PBEsol predicts that a FeSi-type ReSi(001) slab (9.5 Å thick film) has a mean nearest-neighbour distance of 2.435 Å, a distance between the top and bottom atomic planes of the slab of 8.152 Å and a minimum distance between any two atoms of 2.371 Å.
PBEsol predicts that a neutral O vacancy (site 1 of 6) in Hf3ZrO8 (Amm2) (24-atom cell) has a theoretical largest energy gap near the Fermi level of 2.658 eV and a theoretical HOMO-LUMO energy gap ΔEHL of 1.273 eV.
r2SCAN predicts that the (110) surface of diamond-cubic Ge (Fd-3m) (14.3 Å film, hydrogen-capped) has an E_surf with the bulk solid and H2 molecules as reference states of 0.337 J/m2.
PBEsol gives AlZnScO4 (R3m) a formation energy per atom of -2.55 eV atom⁻¹.
PBEsol gives an orthorhombic NiGe(001) slab (Pnma) (8.6 Å thick film) a work function φ of 4.56 eV.
PW91 predicts that Al7Co (C2/m) has a density of states N(E) averaged over approximately EF ± 0.2 eV of 0.459 states/eV per atom.
LDA predicts that a neutral Mg-on-Mn antisite in Mg3MnO4 (C2/m) (32-atom cell) has a total spin magnetic moment of the cell of 5 μ_B and a maximum local spin moment of 4.715 μ_B.
optB88-vdW gives a TiO2(001) slab (Pnma) (4.5 Å thick film) a theoretical minimum direct band gap of 2.178 eV. Experiment gives bulk TiO2 (anatase, I41/amd) a smallest direct gap of 3.5 eV.
HSE06@PBE predicts that a ZnMgO2(010) slab (Cm) (4.9 Å thick film) has an ionisation energy of 7.01 eV.
PBEsol predicts that the (110) surface of ZrSi2 (Cmcm) (14.3 Å film) has a surface energy σ of 2.04 J/m2.
PBE predicts that the (11-20) surface of HfWN2 (P-6m2) (7.3 Å film) has a work function φ of 3.01 eV.
PBEsol gives Ni_Ge in Ti4Si3Ge (Fmmm) (1/4 substitution) a density of states N(E) averaged over approximately EF ± 0.4 eV of 0.626 states/eV per atom.
r2SCAN predicts that neutral Sn_Ge (next to 4 Si) in SnSi2CGe2 (P3m1) (24-atom simulation cell) has an average nearest-neighbor outward relaxation at the defect site of 0.113 Å and a largest displacement of a host atom of 0.199 Å.
PBEsol predicts that a TiZrSi2(100) slab (Pmn21) (5.6 Å thick film) has a work function φ of 3.94 eV.
PBEsol gives the (010) surface of SiO2 (Pna21) (10.6 Å film) a mean nearest-neighbour distance of 1.595 Å, a distance between the top and bottom atomic planes of the slab of 9.464 Å and a minimum distance between any two atoms of 1.520 Å.
LDA gives FeI2 (P-3m1) a density of states N(E) averaged over approximately EF ± 0.4 eV of 1.126 states/eV per atom, a spin polarization near the Fermi level of -96.59 % and a maximum local spin moment of 3.438 μ_B. When it is measured, the ordered moment is 3.7 μB (for Fe).